Computed values

Crystal & Symmetry & System & measured & Theory & Remark & Result \\
\hline
Sr$_2$Mn$_4$Si$_3$Ge & Amm2 & - & - & BEEF-vdW & - & density of states within about 0.2 eV of the Fermi level 0.540 states/eV per atom; spin polarisation near the Fermi level -29.38 %; largest spin moment on one atom 2.107 μB \\
IrPdSi & P4/nmm & - & - & TPSS & doubtful: it includes the strain energy of another functional's geometry & energy of formation -0.36 eV per atom \\
AuAg & R$\bar{3}$m & - & - & PET-OMat-S (machine-learned potential) & - & elastic Debye temperature 147.7 K \\
GaAl$_5$N$_5$Sb & P3m1 & +2.25% equibiaxial strain in (0001), other strain components zero & - & BEEF-vdW & - & density of states within about 0.4 eV of the Fermi level 0.102 states/eV per atom \\
Mg2Zn3SeSTe3 & C2221 & - & - & r2SCAN+D4 & doubtful: it includes the strain energy of another functional's geometry & energy of formation -0.84 eV per atom \\
Cs$_5$AuO$_2$Te & P4/mmm & - & - & r2SCAN & - & median energy of the optical transitions 6.078 eV \\
SnIn$_2$Se$_2$Te$_2$ & I$\bar{4}$m2 & - & - & PBEsol & - & density of states within about 0.2 eV of the Fermi level 0.305 states/eV per atom \\
Rh$_7$Zn & Fm$\bar{3}$m & - & - & PET-OMat-S (machine-learned potential) & - & energy of formation -0.08 eV per atom \\
GdCuSTe & R-3m & +1% uniaxial strain along [0001], other dimensions held & - & PBEsol & - & hole mass (harmonic mean over directions) 0.528 m_e; largest spin moment on one atom 6.749 μB; energy relative to the unstrained cell 0.537 meV/atom; uniaxial stress, positive in tension 0.915 GPa \\
MgMn$_2$Rh$_3$ & P4/mmm & - & - & r2SCAN & - & lattice constant a 3.042 Å; lattice constant c 9.170 Å; density 8.668 g/cm³; mean distance to the nearest neighbour 2.624 Å \\
C20H28S4 & P-1 & - & - & SevenNet-l3i5 (machine-learned potential) & doubtful: it includes the strain energy of another functional's geometry & energy of formation -0.10 eV per atom \\
RbLiPtF$_6$ & P$\bar{3}$1m & - & - & AM05 & doubtful: it includes the strain energy of another functional's geometry & energy relative to the P312 order 554.8 meV/atom \\
Ag$_2$CuPS$_4$ & Aem2 & - & - & MACE-MPA-0 (machine-learned potential) & - & shear modulus (Hill average) 16.86 GPa; Young's modulus (Hill average) 45.95 GPa; highest zone-centre vibration of the computed cell 465.0 cm⁻¹; energy relative to the I-4 order -0.344 meV/atom; Poisson's ratio (Hill average) 0.363; longitudinal speed of sound in a polycrystal 4.197 km/s \\
Cs2SnBr4I2 & I4/mmm & - & - & r2SCAN & - & elastic constant C33 14.84 GPa; elastic constant C44 8.01 GPa; Poisson's ratio (Hill average) 0.270; longitudinal speed of sound in a polycrystal 2.054 km/s; transverse speed of sound in a polycrystal 1.154 km/s; elastic Debye temperature 111.7 K \\
ZnSe & R$\bar{3}$m & - & ZnSe (F-43m): volume = 22.55 Å³/atom (diffraction) & HSE06+D3 & - & volume 25.2 Å³ per atom \\
C$_5$H$_8$NO$_3$PS & P2$_1$/c & - & - & HSE06+D3 & - & lattice constant a 7.879 Å; lattice constant b 10.94 Å; lattice constant c 9.074 Å; density 1.648 g/cm³; mean distance to the nearest neighbour 1.155 Å; β of the conventional cell 95.48 ° \\